With r2SCAN+rVV10, we obtain for CuBa4 [C2/m] an atomic volume of 53.6 Å3/atom.
With hybrid DFT (HSE06), we obtain for Rh7CrMn6La2O24 [R-3] an atomic volume of 10.4 Å3/atom.
With r2SCAN+rVV10, we obtain for Zn2SeS [P-4m2] an atomic volume of 20.9 Å3/atom.
Calculations on Ga3Sm2Ge [Pmm2] with r2SCAN+rVV10 yield an atomic volume of 21.1 Å3/atom.
With r2SCAN+rVV10, we obtain for Ac5GeTe4 [I4/m] an atomic volume of 36.8 Å3/atom.
Calculations on Bi3TbS6 [P21/m] with r2SCAN+rVV10 yield an atomic volume of 25.1 Å3/atom.
With r2SCANh, we obtain for Sn2InNa [P212121] an atomic volume of 29.7 Å3/atom.
With DFT (r2SCAN), we obtain for CsBF4 [Pnma] an atomic volume of 17.7 Å3/atom. Experimentally, it has a volume of 18.12 Å³/atom (diffraction).
Calculations on K2Cu2HfSe4 [C2/m] with DFT (r2SCAN) yield an atomic volume of 23.2 Å3/atom.
Calculations on Lu7Bi8AlO32 [C2] with DFT (r2SCAN) yield an atomic volume of 12.4 Å3/atom.
With r2SCAN+rVV10, we obtain for BiInSe3 [Pnma] an atomic volume of 27.4 Å3/atom.
With r2SCAN+rVV10, we obtain for Bi4Pb5 [C2/m] an atomic volume of 32.1 Å3/atom.
With DFT (r2SCAN), we obtain for Ti6O13H2 [C2/m] an atomic volume of 12.1 Å3/atom.
Calculations on Ni12SiAs3 [P4/mmm] with DFT (r2SCAN) yield an atomic volume of 11.0 Å3/atom.
With DFT (r2SCAN), we obtain for CoY2La [Pnma] an atomic volume of 27.2 Å3/atom.
With DFT (r2SCAN), we obtain for Ti9GeO20 [C2/m] an atomic volume of 10.3 Å3/atom.